With DFT-r2SCAN, we obtain for cubic CsPd4Sb12 (Im-3) a magnetic moment of 0.00 μB/atom. With DFT-HSE06, we obtain for rhombohedral Cs2Hf(BO3)2 (R-3m) a computed least direct gap of 5.61 eV. Calculations on cubic NaSrDyWO6 (F-43m) with r2SCAN+rVV10 yield a formation energy of -2.96 eV/atom. With r2SCAN, from the optical spectrum, we obtain for tetragonal Ti8Si (I4/mmm) a plasma energy of the free electrons of 2.89 eV. With isotropic Eliashberg theory in r2SCAN, we obtain for Ni3Sn-type LaAl3 (P63/mmc) a superconducting temperature by isotropic Eliashberg theory in r2SCAN, with any correction for spin-orbit coupling of 0.0 K. Calculations on monoclinic PbCu2CdTe3Se (Cm) with Boltzmann equation in r2SCAN+rVV10 yield a share of the lattice thermal conductivity that is tunnelling between modes at 300 K by the Boltzmann equation in r2SCAN of 2.70 % and a mean width of the phonons, as a share of their frequency, in r2SCAN with dispersion forces at 300 K of 2.6 %. Calculations on cubic ordered ZnTe0.25Se0.75 (P-43m) with r2SCAN+rVV10 yield a shear modulus of 28 GPa and a Young's modulus of 74 GPa. Calculations on trigonal La9In3C2 (P-3m1) with r2SCAN, with independent particles yield a film's extinction coefficient k at 193 nm of 1.90, a film's refractive index n at 193 nm of 1.00 and a thickness for an optical density of 3 at 193 nm of 59 nm. With r2SCAN+U, we obtain for orthorhombic MgVO3 (Cmcm) (remark: without scattering by spins) a lattice thermal conductivity along a at 300 K by the Boltzmann equation in r2SCAN+U of 14.43 W/(m K), a lattice thermal conductivity along b at 300 K by the Boltzmann equation in r2SCAN+U of 10.63 W/(m K), a lattice thermal conductivity along c at 300 K by the Boltzmann equation in r2SCAN+U of 13.94 W/(m K), a lattice thermal conductivity in its best direction at 300 K by the Boltzmann equation in r2SCAN+U of 14.43 W/(m K) and a mean lattice thermal conductivity with one isotope of each element at 300 K by the Boltzmann equation in r2SCAN+U of 13.08 W/(m K). With DFT-r2SCAN, we obtain for the (3 1 0) surface plane of cubic LiIn5O8 (F-43m) a surface energy of 1.11 J/m2. Calculations on Ba2LuTaO6 (Fm-3m) with r2SCAN0 yield an electronic permittivity of 3.92, a lowest optical vibration at Γ of 26 cm⁻¹ and a highest vibration at Γ, with the longitudinal shift of 855 cm⁻¹. With DFT-r2SCAN, we obtain for rhombohedral CaZrN2 (R-3m) a lattice thermal conductivity in its best direction at 300 K by the Boltzmann equation in r2SCAN of 14.70 W/(m K). With DFT-r2SCAN, we obtain for the (110) surface of SrPd2Au4 (I4/mmm) a surface energy of 0.98 J/m2. Calculations on monoclinic GaAlO3 (C2/m) with DFT-HSE06 yield a static dielectric constant of 9.5. Calculations on FeB-type titanium monosilicide (Pnma) with DFT-r2SCAN yield a product of λ and the phonons' mean square energy in r2SCAN, with any correction for spin-orbit coupling of 141 meV² and a logarithmic mean energy of the phonons that couple of 30.0 meV. Calculations on rhombohedral ZrNbC2 (R-3m) with r2SCAN, for the best-conducting or the mean polarisation (remark: above a zero of ε1 at 1.71 eV that is too damped to count) yield an energy of the lowest plasmon for the best-conducting or the mean polarisation of 17.10 eV. Experimentally, AgReO4 (I41/a) has a highest zone-centre phonon of 943 cm⁻¹ (powder, Raman). With DFT-r2SCAN, we obtain for AgReO4 (I41/a) (remark: without LO-TO splitting) a highest zone-center phonon of 953 cm-1. With DFT-r2SCAN, we obtain for trigonal Y3Zr2N4 (P-3m1) a ratio of the second-greatest to the greatest of the three principal plasma energies of 1, a share of sunlight that a flat surface absorbs of 44 %, a transmittance of daylight through a film 10 nm thick of 48 %, a plasmonic quality −ε1/ε2 at 633 nm of 0.45, a reflectance at 633 nm of 55 % and a contrast of the reflectance between polarisations at 633 nm of 3 points. Calculations on Ba3Ir(CN)3 (P63/m) with perturbation theory (r2SCAN) yield an electronic permittivity, as AMSET was given it of 5.6. Calculations on trigonal Mg2Al2Se5 (P-3m1) with an optimally tuned hybrid with spin-orbit coupling yield a computed band gap of 2.69 eV. With phonons alone in PBEsol, at 300 K, with spin-orbit coupling, we obtain for orthorhombic Ti3Ta2B6 (Cmmm) a phonon-limited resistivity at 300 K, with spin-orbit coupling of 12.33 μΩ cm and a mean free path of electrons at 300 K, with spin-orbit coupling of 13.1 nm. Calculations on tetragonal distrontium rhodate (Sr2RhO4) (I41/acd) with Meep, on r2SCAN yield a contrast of the mask's dense lines of 98.8 % and a mask's difference in best focus between two pitches of 6.6 nm. Calculations on tetragonal MgBeSi2P4 (I-4) with AMSET without the carriers' screening of phonons (r2SCAN's bands fitted to HSE06's, with spin-orbit coupling) yield a share of polar phonons in the pure crystal's scattering of electrons at 600 K of 88 %, a ratio of the best axis's peak power factor with electrons at 600 K by AMSET to the worst axis's at that doping of 1.2, a peak power factor with electrons at 600 K by AMSET along the best axis of 28.5 μW/(cm K²), a conductivity with 10¹⁹ electrons per cm³ at 600 K by AMSET of 125 S/cm and a mobility with 10¹⁹ electrons per cm³ at 600 K by AMSET of 78 cm²/(V s). Experimentally, BaMnO3 (R-3m) has a volume of 12.93 Å³/atom (diffraction). Calculations on 9R-BaMnO3 (R-3m) with DFT-r2SCAN yield a volume of 12.9 Å³/atom.